Computed values

formula	symmetry	system	functional	remark	result	experimental value
tetragonal ZrVCu2Ge4 (zirconium vanadium copper germanide)	P4mm, tetragonal	-	HSE	-	mean density of states in a window of roughly ±0.2 eV centred on E_F 0.145 states/eV per atom	-
monoclinic CuWS4 (copper tungsten sulfide)	P2/c, monoclinic	at p = 6 GPa	PBEsol+DMFT	-	largest local d moment surviving at long times in the paramagnet 0.026 μ_B; maximum instantaneous local moment of a d shell 0.515 μ_B; quasi-particle mass in units of the bare band mass 1.010	-
NbWB2	Amm2	-	AM05	-	mean density of states in a window of roughly ±0.2 eV centred on E_F 0.366 states/eV per atom; average Fermi velocity 5.979 10⁵ m/s	-
monoclinic Nb2MoO8 (niobium molybdenum oxide)	C2/m, monoclinic	-	PET-OMAD-S (machine-learned potential)	-	lowest optical phonon frequency at Γ (imaginary shown as negative) -382.2 cm-1	-
rhombohedral CrTeBr	R3m, rhombohedral	-	rVV10	-	mass per unit volume 5.311 g/cc; ⟨d_NN⟩ 2.689 Å; length of lattice vector a 3.811 Å; lattice parameter c 19.36 Å; ⟨d⟩ from the Cr site to its 6 NNs 2.691 Å	-
Zn2CdBe4STe6	Cm	-	GGA-PBEsol	-	calculated direct band gap 1.594 eV	-
TiGeO4	I41/amd	on the lattice of ZrGeO4	SCAN+rVV10	-	calculated energy band gap 2.62 eV	-
tetragonal CuFeS2 (copper iron sulfide)	P-4m2, tetragonal	cell parameters taken from CuAlS2	WC	-	net magnetization 0.96 μB per atom	-
Sr2ZrPt3Sb4	P-4m2	-	MACE-MPA-0 (machine-learned potential)	without LO-TO splitting	top zone-centre optical mode 179 cm-1	-
tetragonal Cu2CoGaSe4 (copper cobalt gallium selenide)	I-42m, tetragonal	-	PBEsol+DMFT	-	largest local d moment surviving at long times in the paramagnet 1.724 μ_B; maximum instantaneous local moment of a d shell 2.021 μ_B	-
rhombohedral Sc3VO6 (scandium vanadium oxide)	R3, rhombohedral	-	AM05	-	mean density of states in a window of roughly ±0.2 eV centred on E_F 0.597 states/eV per atom; spin polarization near E_F 100 %; largest local magnetic moment (spin contribution) 1.424 μ_B	-
monoclinic Cs2HgSe2 (cesium mercury selenide)	C2/m, monoclinic	+2.4% biaxial (001) strain at constant perpendicular cell length	rVV10	-	calculated energy band gap 1.40 eV	unstrained Cs2HgSe2 (Pbam): optical gap = 2.9 eV (powder, diffuse reflectance onset)
trigonal CsRbPdSi2 (cesium rubidium palladium silicide)	P3m1, trigonal	-	LMBJ	-	electron effective mass m* 0.35 m_e	-
tetragonal Li4Sr4Bi3Sb (lithium strontium bismuth antimonide)	I4mm, tetragonal	uniaxially strained by +0.75% along [100]	BLYP+D3(BJ)	-	calculated energy band gap 0.92 eV	-
trigonal intermetallic Mg3Pd4Ga2	P-3m1, trigonal	-1.2% isotropic strain within the (0001) plane	r2SCAN+SOC	-	V/N 15.2 Å³/atom	-
tetragonal intermetallic CrRu4	I4/m, tetragonal	-	PBEsol+DMFT	-	largest local d moment surviving at long times in the paramagnet 0.643 μ_B; maximum instantaneous local moment of a d shell 2.192 μ_B; quasi-particle mass in units of the bare band mass 1.344	-
rhombohedral SnBiSe3 (tin bismuth selenide)	R-3, rhombohedral	-0.8% isotropic strain within the (0001) plane	r2SCANh	-	calculated direct band gap 0.874 eV	-
triclinic PdPtSe2O6	P-1, triclinic	uniaxially strained by -1% along [001]	rev-vdW-DF2	-	V/N 15.2 Å³/atom	-
hexagonal HfW2AlC2 (hafnium tungsten aluminum carbide)	P6_3/mmc, hexagonal	-	GGA-PBEsol	-	enthalpy of formation -0.42 eV per atom	-
orthorhombic Ga5Sb2AsTe3	Pmm2, orthorhombic	-	GGA-PBEsol	-	mean density of states in a window of roughly ±0.4 eV centred on E_F 0.068 states/eV per atom; Hill shear modulus 23.34 GPa; Hill-averaged Young's modulus 58.24 GPa; Poisson's ratio ν_H in the Hill approximation 0.248; polycrystalline P-wave velocity 3.543 km/s; shear sound speed (polycrystalline) 2.052 km/s	-
rhombohedral PtHgF6 (platinum mercury fluoride)	R-3, rhombohedral	-	GGA-PBEsol	-	calculated direct band gap 1.749 eV	-
tetragonal EuCo4P3 (europium cobalt phosphide)	P4/mmm, tetragonal	+2% isotropic strain within the (001) plane	GGA-PBEsol	-	mean density of states in a window of roughly ±0.2 eV centred on E_F 0.730 states/eV per atom; spin polarization near E_F 27.69 %; largest local magnetic moment (spin contribution) 6.643 μ_B; total energy per atom referenced to zero strain 8.561 meV per atom; average of the two in-plane principal stresses (tension taken as positive) 4.869 GPa	-
tetragonal intermetallic CaTl2Bi2	I4/mmm, tetragonal	-	r2SCAN-L	doubtful: it includes the strain energy of another functional's geometry	enthalpy of formation -0.23 eV per atom	-
tetragonal KAu2PO4	I-42m, tetragonal	-	BLYP	-	mean density of states in a window of roughly ±0.2 eV centred on E_F 0.071 states/eV per atom	-